compound & space group & system & theory & result & observed \\
\hline
LiSbTe2 & R-3m & - & DFT-r2SCAN & volume 29 Å³ per atom & - \\
Sr$_2$Mg$_2$Au & No. 71 & wavelength: 350, thickness: 10 & DFT-PBEsol & least plasma energy over polarisations 2.72 eV; ratio of the second-greatest to the greatest of the three principal plasma energies 0.86; reflectance at 350 nm 44 %; plasmonic quality −ε1/ε2 at 350 nm 0.60; lightness L* 87; redness a* -2 & - \\
PbS & No. 63 & - & r2SCAN, of the electrons alone, at long wavelengths & birefringence 0.662; refractive index 3.478 & PbS (Fm-3m): refractive index = 4 (at 10600 nm, 298 K) \\
ZrAu2Zn & Fm-3m & temperature: 300 & PET-OMAD, anharmonic (SCPH), static frequency at 300 K (on a structure that the potential relaxed and DFT didn't) & static frequency of the lowest optical mode at Γ at 300 K by SCPH in a learned potential 83 cm⁻¹ & - \\
Li$_3$Pt$_3$H$_4$ & No. 47 & - & DFT-r2SCAN & resistivity at 300 K of a square wire 8 nm wide in r2SCAN 4.9 μΩ cm & - \\
LaAuSn & No. 187 & - & DFT-r2SCAN & formation energy -0.9 eV per atom & - \\
SrCaNH & F-43m & - & DFT-HSE06 & computed band gap 2.4 eV & - \\
NaGaO$_2$ & No. 33 & - & r2SCAN+rVV10 & magnetic moment 0.0 μB per atom & - \\
BaPdSi & No. 198 & - & DFT-r2SCAN & formation energy -0.8 eV per atom & - \\
CoSe2Cl2 & P2/m & wavelength: 2000, thickness: 10 & r2SCAN+rVV10, from the optical spectrum & plasma energy of the free electrons 2.47 eV & - \\
AuThN & No. 139 & - & DFT-r2SCAN & computed band gap 0.0 eV & - \\
BiNbO$_4$ & No. 141 & - & DFT-HSE06 & computed least direct gap 4.39 eV & BiNbO4 (P-1): band gap = 3.36 eV (powder, diffuse reflectance) \\
HfZr$_2$Zn & No. 123 & - & DFT-PBEsol & volume 20 Å³ per atom & - \\
RbCu$_3$S$_2$ & No. 12 & - & r2SCAN+rVV10 & density-of-states mass of the electrons 0.30 mₑ; electron mass in the lightest direction 0.27 mₑ; electron mass in the heaviest direction 0.35 mₑ; electrons' distance to the next band at their edge 0.73 eV; density-of-states mass of the holes 3.13 mₑ; hole mass in the lightest direction 0.29 mₑ & - \\
SrGaAsO & No. 186 & - & at 0 K, r2SCAN & largest clamped Pockels coefficient r 1.84 pm/V; clamped n³r in the best direction 23.5 pm/V; largest clamped n³r over the permittivity along the field 2.04 pm/V & - \\
InGeTe3 & P-31m & - & r2SCAN+rVV10 & formation energy -0.3 eV per atom & - \\